Computed values

formula	symmetry	system	expt.	functional	remark	result
NaSrAlF6	P312	-	-	PET-MAD-S 1.6 (machine-learned potential)	-	minimum optical phonon frequency ω_min at the Γ point (imaginary modes negative) 29.04 1/cm
SnPb3Se3Te	R3m, #160	-	-	GFN1-xTB (tight binding)	-	V/N 26 Å³/atom
Pt3Au	Pmmm, #47	-	-	r2SCAN meta-GGA	-	heat of formation 0.1 eV atom⁻¹
InRhRuHf	F-43m, #216	-	-	r2SCAN meta-GGA	doubtful	intrinsic resistivity at 300 K 11 μΩ-cm
MoCl3	R-3c, #167	-	MoCl3 (C2/c): volume = 22.32 Å³/atom (diffraction)	DFT-LDA	-	V/N 20 Å³/atom
TiSi2Se6	P-31m, #162	-	-	vdW-DF2	-	bulk modulus B0 60 GPa
InGaAsP	P-4m2	+1.5% uniaxial strain along [001], other dimensions held	-	HSE06 hybrid DFT	-	minimum optical phonon frequency ω_min at the Γ point (imaginary modes negative) 55.09 1/cm
AlAu2	I4/mcm, #140	-	AlAu2 (γ): formation enthalpy = -104.7 kJ/mol	MS-PBEl	doubtful: it includes the strain energy of another functional's geometry	heat of formation -0.3 eV atom⁻¹